Computed values

* CoC6O2N6H8 (C2/m): r2SCAN+rVV10 formation energy -0.1 eV/atom
* Ti6Ge5 (Ibam): PBEsol+DMFT at 600 K with a fixed double counting, paramagnetic PM-state E_gap (DMFT) 0.0 eV, effective mass enhancement from dynamical mean-field theory 1.22, linear specific-heat coefficient γ (DMFT, per f.u.) 31.9 mJ/(mol K²), max. local √⟨m_z²⟩ (DMFT) 1.64 μB, maximum persistent local magnetic moment along one axis in the paramagnetic state (DMFT) 0.19 μB
* MnRh3 (Pm-3m), (111) slab: r²SCAN vacuum work function 4.8 eV
* LiCaH (P4/nmm): r²SCAN (remark: the crystal is unstable) energy cost of H2 loss 1.81 eV per molecule
* copper thiochromite (Fd-3m): PBEsol+DMFT at 600 K with a fixed double counting, paramagnetic PM-state E_gap (DMFT) 0.0 eV, max. local √⟨m_z²⟩ (DMFT) 3.23 μB, long-lived local magnetic moment (DMFT) 2.96 μB [measured: band gap = 0 eV (spinel, metallic, no gap)]
* NaCuSe2 (Cccm): r²SCAN formation energy -0.5 eV/atom
* Mn4Co3 (R-3): PBEsol+DMFT at 600 K with a fixed double counting magnetic-ion share of the DMFT DOS at the gap edge where that share is smaller (0 if gapless or if a wide band sets the gap) 0.00 %, DMFT average long-lived local moment per Mn atom 3.21 μB
* ordered V3W1.5Mo0.5 (P21/m): GGA-PBEsol formation energy -0.1 eV/atom
* Y12Ni6Pb (Im-3), (411) slab: r²SCAN vacuum work function 3.0 eV
* NaCuMg3V3O12 (C2/c): r2SCAN+U incompressibility 107 GPa
* ordered CuTe0.5S0.5 (P-4m2): r²SCAN shear modulus G 19 GPa, elastic modulus 53 GPa
* cation-ordered wurtzite Zn3WN4, (010) slab: r²SCAN ionization energy 5.6 eV
* CsBa2Ga2F11 (I4/mmm): r²SCAN cell volume per atom 17 Å³ per atom
* GdFeO3-type monostrontium ruthenate: r²SCAN crystallographic density Dx 6.48 g/cm3, energy above the lowest-energy combination of other phases -19 meV per atom, atomisation energy per atom 5.37 eV/atom, density of states at the Fermi energy 0.24 per eV per atom [measured: density = 6.484 g/cm³ (orthorhombic)]
* Co13Pd3 (Amm2): r²SCAN crystallographic density Dx 9.71 g/cm3, energy above the lowest-energy combination of other phases 72 meV per atom, atomisation energy per atom 4.54 eV/atom, density of states at the Fermi energy 0.78 per eV per atom
* Fe4Co (I4/mmm): PBEsol+DMFT at 600 K with a fixed double counting magnetic-ion share of the DMFT DOS at the gap edge where that share is smaller (0 if gapless or if a wide band sets the gap) 0.00 %, DMFT average long-lived local moment per Fe atom 1.98 μB
* Ba3Ta4O12 (P-6m2), (11-22) slab: r²SCAN surface energy per unit area 1.0 J/m²
* BaGe2 (Pnma), (001) surface: r²SCAN surface energy per unit area 0.5 J/m²
* TiMn2 (P63/mmc), (11-22) surface: r²SCAN surface energy per unit area 2.1 J/m²
* TaRu7 (P-6m2): r²SCAN cell volume per atom 14 Å³ per atom
* Mn4N3 (I4/mmm): r²SCAN incompressibility 141 GPa
* Rb2KZn2F7 (I4/mmm): r²SCAN crystallographic density Dx 4.32 g/cm3, energy above the lowest-energy combination of other phases 0 meV per atom, atomisation energy per atom 3.80 eV/atom
* YNi4As2 (P42/mnm), (110) slab, spin-restricted: r²SCAN surface energy per unit area 1.5 J/m²
* SrIr2P2 (P3221), (20-21) slab: r²SCAN vacuum work function 3.8 eV
* wurtz-stannite Cu2MnSiSe4: HSE computed smallest direct band-gap energy Eg,dir 2.10 eV
* ordered CoGa0.5Al0.5 (P4/mmm), (102) slab: r²SCAN vacuum work function 4.6 eV
* C3H6ON2 (I41/a): HSE computed electronic band gap 6.6 eV
* β-molybdenum monoboride (Cmcm): r²SCAN cell volume per atom 10 Å³ per atom [measured: MoB (I41/amd): volume = 10.23 Å³/atom (diffraction)]
* NaAlTe2 (I4/mcm): r2SCAN+rVV10 cell volume per atom 29 Å³ per atom
* CaNi4B4 (P42/n): r²SCAN incompressibility 187 GPa
* Cu4SnP10 (R3m): HSE B (HSE06) 61 GPa, modulus of rigidity from HSE06 55 GPa, elastic modulus E at the HSE06 level 126 GPa
* Sr3CaS4 (Cmmm): r²SCAN formation energy -2.4 eV/atom